{"compound": "CsCl-type CsH", "space_group": "Pm-3m", "method": "DFT-r2SCAN", "average volume per atom [A^3/atom]": 28, "experimental value": "CsH (Fm-3m): volume = 32.40 Å³/atom (diffraction)"}
{"compound": "ScMg2Al", "space_group": "#123", "method": "DFT-r2SCAN", "magnetic moment per atom [μB per atom]": 0.0}
{"compound": "CsBe2(BO3)F2", "space_group": "#155", "method": "DD-r²SCANH with spin-orbit coupling", "DD-r2SCANH minimum direct gap minus fundamental gap [eV]": 0.02}
{"compound": "LiReGa2", "space_group": "#139", "method": "DFT-r2SCAN", "crystallographic density D_x [g cm⁻³]": 10.24, "cohesive energy E_c [eV per atom]": 3.80, "electronic density of states at the Fermi level N(E_F) [per eV per atom]": 0.07}
{"compound": "Rb4ZnSbCl3", "space_group": "#194", "method": "DFT-HSE06", "average volume per atom [A^3/atom]": 36}
{"compound": "GeHSeF", "space_group": "#4", "method": "DFT-HSE06", "computed direct gap E_g^dir [eV]": 1.79}
{"compound": "CsScO2", "space_group": "#194", "method": "DFT-HSE06", "computed direct gap E_g^dir [eV]": 4.42}
{"compound": "Li2Zn2Se3", "space_group": "#166", "system": "temperature: 300, bands: hse06, carriers: holes, doping: 19", "method": "AMSET (r²SCAN's bands fitted to HSE06's, with spin-orbit coupling)", "thermoelectric power from AMSET for 10¹⁹ holes/cm³ at 300 K [μV K⁻¹]": 259}